[PBEsol] Cd2ZnS2Te [P3m1]: cell volume per atom = 26 A^3/atom
[r2SCAN] O4Pb2Zr [I4/mmm], at 12 GPa: cell volume per atom = 15 A^3/atom
[PET-OMAD-S (machine-learned potential)] O3Sc2 [Pbca]: cell volume per atom = 11 A^3/atom; vs lab value: O3Sc2 (Ia-3): volume = 11.96 Å³/atom (diffraction)
[PBEsol] HfIrIn5 [P4/mmm]: cell volume per atom = 21 A^3/atom